formula & symmetry & case & experiment & functional & V/N [Å³ per atom] \\
\hline
cubic magnesium iron hydride & No. 225 & at 20 GPa & Mg2FeH6 (Fm-3m) at ambient pressure: volume 7.38 Å³/atom (diffraction) & DFT-LDA & 6 \\